Crystal; Symmetry; System; Method; Remark; Result; experiment
RuSi(100) [P213]/BeS(100) [F-43m] interface, lattice match 2; -; -; r2SCAN+rVV10 with HSE06 band edges; -; "Ev(RuSi) - Ev(BeS) 2.24 eV; Ec(RuSi) - Ec(BeS) -1.14 eV"; -
MgB9N(10-11) [R-3m]/MoSe2(0001) [P63/mmc] junction, lattice match 2; -; -; r2SCAN+rVV10; -; "work of separation 0.514 J m-2; minimum interfacial distance 2.30 Å; dipole-induced potential shift at the interface 0.370 eV"; -
monoclinic Ga7 Y2; C2/m; -; r²SCAN; -; ΔEf -0.43 eV/atom; -
ZnO; F-43m; -; r²SCAN; -; mean atomic volume 11.8 Å³/atom; ZnO (P63mc): volume = 11.90 Å³/atom (293 K, diffraction)
CoAl(110) on Al-ended V2AlC(0001) (211 MAX structure); -; -; r2SCAN+rVV10; -; "work of separation 3.65 J m-2; adhesion work (no more than twice the surface energy of the metal) 3.65 J m-2; Young–Dupré contact angle 68.6 °; interface spacing 2.14 Å"; -
orthorhombic C1 Hf3 Ni1; Cmcm; (130) slab, non-spin-polarized; r²SCAN; -; workfunction 3.93 eV; -
Pbam PbZrO3(001) on P-43m Cu3TaTe4(100); -; -; r2SCAN+rVV10; -; "work of separation 0.847 J m-2; minimum interfacial distance 1.86 Å; dipole-induced potential shift at the interface 0.146 eV"; -
GeTe(100) [Fm-3m]/BaZnOS(010) [Cmcm] interface; -; -; r2SCAN+rVV10 with HSE06 band edges; -; "Ev(GeTe) - Ev(BaZnOS) 2.04 eV; Ec(GeTe) - Ec(BaZnOS) -1.05 eV"; -
NiSi3 deposited on a-HfSiO4; -; -; r²SCAN; a learned potential made the glass; "work function of the separated electrode 4.74 eV; work of separation with slabs frozen at the interface geometry 0.931 J m-2"; -
P63/mcm Ta5N6(10-10) on I41/a CaWO4(001); -; -; r2SCAN+rVV10; -; "minimum interfacial distance 1.97 Å; dipole-induced potential shift at the interface 0.147 eV"; -
WS2/ZrSe2 van der Waals heterostructure; -; -; HSE06 with r2SCAN's spin-orbit shift; -; "theoretical band gap Eg of ZrSe2 1.08 eV; theoretical band gap Eg of WS2 2.04 eV"; -
Fe(100) [Im-3m]/SiSe2(110) [Ibam] junction; -; -; r2SCAN+rVV10; this method failed a lab check: work of separation; work of separation 0.996 J m-2; -
YOI/HfS3 van der Waals heterostructure; -; -; HSE06 with r2SCAN's spin-orbit shift; -; "theoretical band gap Eg of HfS3 1.94 eV; theoretical band gap Eg of YOI 4.44 eV"; -
WC(10-10) [P-6m2]/ZnGa2O4(110) [Fd-3m] junction; -; -; r2SCAN+rVV10; this method failed a lab check: work of separation; work of separation 1.42 J m-2; -
Fm-3m Ar(100) on C2/c SrSiO3(11-1); -; -; r2SCAN+rVV10 with HSE06 band edges; -; "Ev(Ar) - Ev(SrSiO3) -3.11 eV; Ec(Ar) - Ec(SrSiO3) 0.844 eV"; -
monoclinic Mg3 S1 Se2; Cc; -; HSE06 with spin-orbit coupling where it matters, at 300 K; -; m*_DOS,e (HSE06) 0.23 m₀; -